Computed values

Na4Ag2PSb (Amm2)
functional: DFT-LDA
calculated widest DOS gap near the Fermi level E$_{F}$: 0.505 eV
calculated gap between the highest occupied and lowest unoccupied levels: 0.505 eV

RbIrPoO$_{6}$ (P312, trigonal)
functional: r²SCAN-L
calculated widest DOS gap near the Fermi level E$_{F}$: 0.327 eV
calculated gap between the highest occupied and lowest unoccupied levels: 0.327 eV

ordered Ge$_{0.625}$Si$_{0.375}$ (Pm, monoclinic)
functional: GFN1-xTB (tight binding)
calculated widest DOS gap near the Fermi level E$_{F}$: 0.219 eV
calculated gap between the highest occupied and lowest unoccupied levels: 0.219 eV

Sc$_{5}$Cu$_{5}$O$_{13}$ (P1, triclinic)
functional: HSE06 hybrid DFT
remark: doubtful
calculated widest DOS gap near the Fermi level E$_{F}$: 0.598 eV
calculated gap between the highest occupied and lowest unoccupied levels: 0.508 eV

Hf2CN4 (P-3m1), Sn substituting for Hf, 1 in 8
functional: SG4
calculated widest DOS gap near the Fermi level E$_{F}$: 1.633 eV
calculated gap between the highest occupied and lowest unoccupied levels: 1.633 eV

MnZnTi2O6 (R3)
functional: HISS
calculated widest DOS gap near the Fermi level E$_{F}$: 3.968 eV
calculated gap between the highest occupied and lowest unoccupied levels: 3.968 eV
highest spin moment of any atom: 4.365 μ_B

LaSe2 (P21/c), Te substituting for Se (next to 1 Se), 1 in 16
functional: HSE06 hybrid DFT
calculated widest DOS gap near the Fermi level E$_{F}$: 0.556 eV
calculated gap between the highest occupied and lowest unoccupied levels: 0.556 eV
expt.: LaSe2 (P21/c): band gap = 1.06 eV (film, optical transmission)

GaAl4N5 (Cm), neutral N vacancy (site 2 of 5), 50-atom cell
functional: r²SCAN50
remark: doubtful
calculated widest DOS gap near the Fermi level E$_{F}$: 3.271 eV

NaBaAgSnS$_{4}$ (I-4, tetragonal), As dopant on a S site, 25% As doping
functional: HSE06 hybrid DFT
calculated widest DOS gap near the Fermi level E$_{F}$: 1.530 eV
calculated gap between the highest occupied and lowest unoccupied levels: 0.000 eV

BaTiO$_{3}$ (Amm2, orthorhombic)
functional: HSE06 hybrid DFT
calculated widest DOS gap near the Fermi level E$_{F}$: 3.636 eV
calculated gap between the highest occupied and lowest unoccupied levels: 3.636 eV
expt.: BaTiO3 (P4mm): band gap = 3.3 eV (n-type)

GaAl$_{3}$P$_{2}$As$_{2}$ (R3m, rhombohedral)
functional: HSE06 hybrid DFT
calculated widest DOS gap near the Fermi level E$_{F}$: 2.120 eV
calculated gap between the highest occupied and lowest unoccupied levels: 2.120 eV

KBH4 (P42/nmc)
functional: HSE06 hybrid DFT
calculated widest DOS gap near the Fermi level E$_{F}$: 7.433 eV
calculated gap between the highest occupied and lowest unoccupied levels: 7.433 eV

CdO (P3m1, trigonal), Zn dopant on a Cd site (site 2 of 6), on 1 of 24 sublattice sites
functional: HISS
calculated widest DOS gap near the Fermi level E$_{F}$: 1.815 eV
calculated gap between the highest occupied and lowest unoccupied levels: 1.815 eV
expt.: undoped CdO (Fm-3m): optical gap = 2.2 eV

Ag$_{2}$B$_{2}$SSe$_{3}$ (C2, monoclinic), Sb dopant on a Se site (site 1 of 2), on 1 of 12 sublattice sites
functional: HSE06 hybrid DFT
calculated widest DOS gap near the Fermi level E$_{F}$: 1.034 eV
calculated gap between the highest occupied and lowest unoccupied levels: 0.714 eV
total spin moment m$_{s}$ of the cell: 1 μ_B
highest spin moment of any atom: 0.440 μ_B

Al$_{6}$C$_{3}$N$_{2}$ (R-3m, rhombohedral), In dopant on an Al site (next to 1 N), 4.17% In doping
functional: HISS
calculated widest DOS gap near the Fermi level E$_{F}$: 0.975 eV
calculated gap between the highest occupied and lowest unoccupied levels: 0.975 eV

La$_{2}$PdZnO$_{6}$ (R-3, rhombohedral), neutral antisite Pd on the La sublattice, supercell size: 30 atoms
functional: HSE06 hybrid DFT
calculated widest DOS gap near the Fermi level E$_{F}$: 2.136 eV
calculated gap between the highest occupied and lowest unoccupied levels: 2.136 eV
total spin moment m$_{s}$ of the cell: 1 μ_B
highest spin moment of any atom: 0.585 μ_B